First-principles data

HSE06 gives CeNF [P4/nmm] a computed band gap of 2.5 eV.
r2SCAN+U predicts that orthorhombic bismuth iron oxide [Pmc2₁, No. 26] has a bulk modulus of 102 GPa. Experiment gives BiFeO3 (R3c) a bulk modulus of 100 GPa (powder, synchrotron XRD in a diamond anvil cell at room temperature).
r2SCAN predicts that monoclinic LaTcN₃ [C2/c, No. 15] has a density of 5.74 g/cm³, an energy above competing phases of 65 meV/atom, a cohesive energy of 5.69 eV/atom and a states at Fermi level of 0.24 per eV per atom.
r2SCAN gives hexagonal YNiIn [P-62m, No. 189] a density of 7.26 g/cm³, an energy above competing phases of 3 meV/atom, a cohesive energy of 4.27 eV/atom and a states at Fermi level of 0.88 per eV per atom.
r2SCAN gives beta-TeO2 [Pbca] a formation energy of -1.1 eV per atom. Measurements on TeO2 (Pbca) find a formation enthalpy of -77.1 kcal/mol (tellurite).
AFQMC on the volume (against r2SCAN) gives tetragonal BaSr₂AlO₄F [I4/mcm, No. 140] a correction by AFQMC to the volume of -0.7 %.
PBE gives hexagonal Y₂RhSi₃ [P6/mmm, No. 191] a formation energy of -0.9 eV per atom.
r2SCAN+rVV10 predicts that monoclinic Au₅Hg₂P₆ [C2/m, No. 12] has a computed band gap of 0.0 eV.